DFT results

Calculations on monoclinic LaO7Si2Y in C2 with r2SCAN yield a volume of 14 A^3/atom.

Calculations on rhombohedral AgAuPdSb in R-3m (at 5 GPa) with r2SCAN yield a DOS within ~0.2 eV of E_F of 0.298 states/eV per atom.

With PBEsol, we obtain for cubic InLi in Pm-3m an E_form of -0.3 eV/atom.

Calculations on tetragonal CaO9Ru3Sr2 in P4/mmm with HSE03 yield a maximum spin magnetic moment on a single atom of 1.172 Bohr magnetons.

Calculations on trigonal HfZrO4 (HZO) in P-3m1 with HSE06@PBE yield a calculated lowest direct band-gap energy E_dir of 6.287 eV.

With LDA, we obtain for HfZrSi2O8 in C2/m (remark: doubtful: it includes the strain energy of another functional's geometry) an E_form of -3.3 eV/atom.

Calculations on tetragonal MoO12W3 in I4mm (under uniaxial strain of -0.8% in the [110] direction) with r2SCAN yield an a of 7.496 Å, a unit-cell edge length c of 7.980 Å, a density of 6.219 g cm⁻³, an average nearest-neighbor distance ⟨d_NN⟩ of 1.818 Å, a shortest bond length from Mo to its first coordination sphere of 1.720 Å and a d_max from Mo to its first coordination shell of 1.892 Å.

With PBEsol, we obtain for orthorhombic N2VW in Pmm2 (ε_biax = +2.4% in the (001) plane) a volume of 10 A^3/atom.

With GFN1-xTB (tight binding), we obtain for monoclinic HfO8Ti3 in C2/m (remark: doubtful) a conduction-band effective mass of 1.32 m_e.

Calculations on rhombohedral LaN3O6 in R3m (ε_biax = -1.2% in the (0001) plane) with PBEsol yield a reciprocal of the direction-averaged inverse hole effective mass of 2.562 m_e, an E_strain of 1.081 meV/atom and a ⟨σ_∥⟩ (tension positive) of -1.095 GPa.

With MACE-MPA-0 (machine-learned potential), we obtain for MoIr in P-6m2 an E_form of -0.2 eV/atom.

Calculations on ZnAl2S4 in Fd-3m with PBEsol yield a volume of 18 A^3/atom. In experiments on it, the volume is 17.88 Å³/atom (diffraction).

Calculations on Mn3Co6Al2Sb in P-3m1 with PBEsol (remark: doubtful: the average over energy may be far from the value at the Fermi level itself, and can even change the other way) yield a spin polarization near the Fermi level of 56.33 %.

With PET-OMat-S (machine-learned potential), we obtain for hexagonal Co6NbTa in P-6m2 (under uniaxial strain of +0.75% in the [11-20] direction) a volume of 12 A^3/atom.

With WC, we obtain for rhombohedral BiNaO2 in R-3m a calculated lowest direct band-gap energy E_dir of 1.442 eV.

With HSEsol, we obtain for orthorhombic Li2O2Pd in Immm (with the lattice vectors of Li2CuO2) a calculated lowest direct band-gap energy E_dir of 3.707 eV.

With PBEsol, we obtain for monoclinic AgCo6CuTa4 in Cm a calculated E_g of 0.0 eV.

With PBEsol, we obtain for orthorhombic As2Bi2Nb3Ta in Pmm2 a lowest q = 0 optical phonon frequency ν_opt (minus sign if imaginary) of 45.58 cm^-1.

With PBEsol, we obtain for trigonal AgAlCu2 in P-3m1 (remark: doubtful) a DOS within ~0.2 eV of E_F of 0.279 states/eV per atom, a Drude ħω_p (rms average over x, y and z) of 7.233 eV, an intraband plasma frequency ω_p (E ∥ ab) of 7.362 eV and a ħω_p,c of 6.966 eV.

Calculations on hcp Al in P63/mmc with PBE (remark: doubtful) yield a mean Fermi speed of 14.94 10⁵ m/s.

Calculations on cubic GdTh in Pm-3m with r2SCAN (remark: not the ground state) yield a volume of 33 A^3/atom.

Calculations on tetragonal H4Li4Sn in I4/m with SevenNet-l3i5 (machine-learned potential) (remark: doubtful: it relaxed to a cell whose proportions differ from the given one's by over 8%) yield a bulk modulus B_0 of 41 GPa.

With r2SCAN, we obtain for tetragonal Al2AsGa2Sb3 in P-4m2 a calculated lowest direct band-gap energy E_dir of 1.024 eV.

With r2SCAN, we obtain for monoclinic HgS4Se2Zn5 in Cm a shortest bond length from Hg to its first coordination sphere of 2.521 Å and a d_max from Hg to its first coordination shell of 2.625 Å.